PBEsol run on AgInS2O8 [C2/m] finished: isotropic shear modulus μ (Hill approximation) = 19.74 GPa, polycrystalline Young's modulus (Hill) = 50.32 GPa, highest Γ-point phonon frequency of the simulation cell = 1235 cm-1, Hill-averaged Poisson ratio = 0.275, longitudinal sound speed in the polycrystalline material = 3.897 km/s, transverse elastic wave velocity in the polycrystal = 2.172 km/s
PBEsol run on Ga2Al4P3Sb3 [P-4m2], neutral P-on-Al antisite defect (site 1 of 2), 24-atom cell (remark: doubtful) finished: total spin magnetic moment of the cell = 0.336 μB, largest on-site spin moment = 0.032 μB
r2SCAN+rVV10 run on Hf3Te2 [I4/mmm] finished: formation energy from the elements = -0.70 eV atom⁻¹
r²SCAN run on Sc2SeS [P6_3/mmc] finished: electronic density of states near the Fermi level (within about 0.4 eV) = 0.404 states/eV per atom
HSE06 run on CoNi2Ga6 [P-3m1], (10-10)-oriented surface, 3.5 Å film finished: computed E_gap = 0.00 eV
r²SCAN run on Zr3PdCu2Al3 [P31m] finished: lattice parameter a = 6.586 Å, c = 4.050 Å
LDA run on A15 trichromium silicide, Sn substitutional on Cr, 1 in 24 finished: electronic density of states near the Fermi level (within about 0.4 eV) = 0.760 states/eV per atom
LDA run on Zr2NiS4 [Cm] (remark: doubtful: it includes the strain energy of another functional's geometry) finished: formation energy from the elements = -1.62 eV atom⁻¹
vdW-DF2 run on CaBi2S4 [R-3m], free-standing 2D crystal, 1 layer finished: cleaving energy = 0.25 J/m2
PBEsol run on GdCu2In [Fm-3m] finished: atomic volume = 17.7 Å³/atom [experiment: volume 18.32 Å³/atom (diffraction)]
HSE06 run on A15 V3Au [Pm-3n], Lu substitutional on Au, 12.5% Lu finished: electronic density of states near the Fermi level (within about 0.4 eV) = 0.755 states/eV per atom
HSE06 run on La2Rh3Zn [P6_3/mmc], (10-10)-oriented surface, 9.6 Å film finished: work function Φ = 2.80 eV
HSE06 run on γ-dinickel orthosilicate, Cu substitutional on Ni, 1 in 8 finished: energy of substitution = 2.10 eV
r²SCAN run on Pd5CuIn2 [Pbam], Pt substituting for Cu, 1 in 4 finished: electronic density of states near the Fermi level (within about 0.4 eV) = 0.487 states/eV per atom
rVV10 run on Hf2Sn2PtSe10 [Cm] finished: min. optical phonon freq. at Γ (imag. as negative) = 28.20 cm-1
r2SCAN+SOC run on PtAu3 [Pmmm] finished: formation energy from the elements = 0.02 eV atom⁻¹
SOGGA11 run on Y5Sb3 [P6_3/mcm], neutral Y monovacancy (8-fold site), 32-atom cell finished: electronic density of states near the Fermi level (within about 0.4 eV) = 0.765 states/eV per atom
r²SCAN run on Sr2PdAg [P4/mmm] finished: atomic volume = 27.4 Å³/atom
r²SCAN run on MgNb2Rh3 [P4/mmm], (110)-oriented surface, 8.2 Å film finished: mean nearest-neighbour (NN) spacing = 2.640 Å, geometric slab thickness excluding atomic radii = 6.875 Å, shortest interatomic distance = 2.571 Å
MS1 run on In4P3Sb [P1], Sn substitutional on In (site 1 of 8), 1 in 16 (remark: doubtful: the moment doesn't fit the electron count, so bands are partly filled on this k-mesh) finished: total spin magnetic moment of the cell = 0.550 μB, largest on-site spin moment = 0.100 μB
r²SCAN run on BaBePH [P3m1] finished: C44 = 53.42 GPa, Hill-averaged Poisson ratio = 0.204, longitudinal sound speed in the polycrystalline material = 5.364 km/s, transverse elastic wave velocity in the polycrystal = 3.272 km/s, Debye temperature from elastic constants = 415.2 K
r²SCAN run on triiron aluminide (Fe3Al) [I4/mmm], (100)-oriented surface, 8.0 Å film (remark: doubtful: it includes the strain energy of another functional's geometry) finished: surface formation energy = 2.13 J/m2
r²SCAN run on RuCo2AlC [P4/mmm] (remark: doubtful) finished: C44 = 118.3 GPa, Hill-averaged Poisson ratio = 0.266
HSE06 run on monoclinic sodium metathioantimonite [C2/c], (001)-oriented surface, 14.2 Å film finished: computed smallest direct gap = 1.434 eV [experiment: NaSbS2 (alloy, Fm-3m): smallest direct gap 2.0 eV (film, optical absorption)]
SevenNet-l3i5+D3(BJ) (machine-learned potential) run on Cd3HgZn4S8 [Pm], neutral F interstitial, 32-atom cell, from the pure elements finished: E_f = -1.97 eV
r2SCAN+SOC run on Pd5Te [Cmmm], (010)-oriented surface, 11.5 Å film finished: electronic density of states near the Fermi level (within about 0.2 eV) = 0.617 states/eV per atom
r²SCAN run on Ta10MoWCo8 [I4/mmm] finished: electronic density of states near the Fermi level (within about 0.4 eV) = 1.085 states/eV per atom, formation energy referenced to the P4/mmm phases of Ta5MoCo4 and Ta5WCo4 = 0.064 meV/atom
MS-PBEl run on Zr2TaNb2VN2 [I4mm] finished: electronic density of states near the Fermi level (within about 0.4 eV) = 0.744 states/eV per atom
HSE06 run on Fe2Pt3Ni4 [C2/m] finished: magnetic moment = 1.29 μB/atom
PBEsol run on LaGa6 [P4/nbm], (101)-oriented surface, 4.7 Å film finished: work function Φ = 3.47 eV
r2SCAN+rVV10 run on WSTe [Cm], neutral S monovacancy (site 3 of 4), 24-atom cell, from the pure elements finished: E_f = 3.57 eV
HSE06 run on In6Se3S5 [R3m], N substituting for S (site 1 of 3), 1 in 10 (remark: doubtful: it includes the strain energy of another functional's geometry) finished: energy of substitution = 1.01 eV